{"formula": "PtRh3", "sg": "Pm-3m, cubic", "xc": "HSE12s", "density of states within about 0.2 eV of the Fermi energy [states/eV per atom]": 0.944, "⟨vF⟩ [10⁵ m/s]": 5.652}
{"formula": "TiNbGeC", "sg": "P-6m2", "xc": "DFT-PBEsol", "remark": "without LO-TO splitting", "highest optical phonon frequency at Γ [cm^-1]": 647}
{"formula": "FePdPtTa", "sg": "I-4m2, tetragonal", "case": "-1% biaxial strain in the (001) plane", "xc": "HSEsol", "cell volume per atom [A^3/atom]": 14.4}
{"formula": "C2Ca3SeSi", "sg": "Cmmm, orthorhombic", "xc": "HISS", "effective mass of electrons [m₀]": 0.30}
{"formula": "GaNb", "sg": "Cmcm, orthorhombic", "case": "-1.5% biaxial strain in the (010) plane, other dimensions held", "xc": "HSEsol", "calculated band-gap energy [eV]": 0.00}
{"formula": "Cu4Mo", "sg": "I4/m, tetragonal", "case": "on the lattice of MoNi4", "xc": "DFT (r2SCAN)", "phonon-limited basal-plane resistivity at room temperature [μΩ cm]": 48.68, "phonon-induced electrical resistivity in the c direction at room temperature [μΩ cm]": 32.97, "electron-phonon mass enhancement parameter λ": 0.443, "mean free path le of conduction electrons at room temperature [nm]": 3.021}
{"formula": "rock-salt TlBr", "sg": "Fm-3m", "xc": "SOGGA", "cell volume per atom [A^3/atom]": 34.8, "experiment": "TlBr (Pm-3m): volume 31.52 Å³/atom (diffraction)"}
{"formula": "GeSiSn2", "sg": "Pmm2, orthorhombic", "case": "-0.75% biaxial strain in the (001) plane", "xc": "GFN1-xTB (tight binding)", "strain energy per atom [meV/atom]": 0.786, "⟨σ∥⟩ (tension positive) [GPa]": -0.568}
{"formula": "Al4CuIr3", "sg": "P4/mmm, tetragonal", "xc": "hybrid DFT (HSE06)", "bulk elastic modulus [GPa]": 212}
{"formula": "AgN2P", "sg": "I-42d, tetragonal", "case": "at 4 GPa", "xc": "DFT-PBEsol", "lowest zone-centre optic mode frequency (negative when imaginary) [cm^-1]": 97.58, "⟨ε∞⟩": 6.195, "long-wavelength index of refraction (isotropic average)": 2.489, "double refraction (ne − no)": -0.072}
{"formula": "BKLi2N2", "sg": "I4/mmm, tetragonal", "xc": "PET-OMAD-S+D3(BJ) (machine-learned potential)", "bulk elastic modulus [GPa]": 69}
{"formula": "HK3O4Se", "sg": "P-43m, cubic", "xc": "hybrid DFT (HSE06)", "calculated smallest direct gap [eV]": 4.839}
{"formula": "CaNPt", "sg": "P42/mmc, tetragonal", "xc": "hybrid DFT (HSE06)", "calculated band-gap energy [eV]": 0.00}
{"formula": "InNa2S3ScSe", "sg": "Pm, monoclinic", "xc": "hybrid DFT (HSE06)", "calculated band-gap energy [eV]": 2.02}
{"formula": "BaO6Pt3", "sg": "Cmmm, orthorhombic", "xc": "DFT-PBEsol", "density of states within about 0.2 eV of the Fermi energy [states/eV per atom]": 0.283, "G_VRH [GPa]": 51.30, "VRH Young's modulus [GPa]": 141.0, "ν (Hill average)": 0.374, "isotropic aggregate VP [km/s]": 4.915, "vt (polycrystal) [km/s]": 2.202}
{"formula": "C2GeSi3", "sg": "I-4m2, tetragonal", "xc": "DFT (r2SCAN)", "cell volume per atom [A^3/atom]": 13.2}